crystal; space group; functional; computed bandgap [eV]; lab value
AlB2Cr2 MAB phase; -; r²SCAN; 0.00; -
thallium(I) sulfide (Tl2S); Fd-3m; HSE; 0.75; Tl2S (R-3): band gap 1.0 eV (approximate)
Ca3Cl2Cu2O4; I4/mmm; r²SCAN+rVV10; 0.49; band gap 1.4 eV (single crystal, 77 K, scanning tunnelling spectroscopy)
CsP3Th2; P-3m1; HSE; 1.34; -
iron antimonate (FeSbO4); P2/c; HSE; 3.67; -
IrNi35Te24; Pm; r²SCAN; 0.00; -
AlCaLi2LuMgN4; P21/c; PBE0; 3.58; -
AsHfPSc; R3m; r²SCAN+rVV10; 0.00; -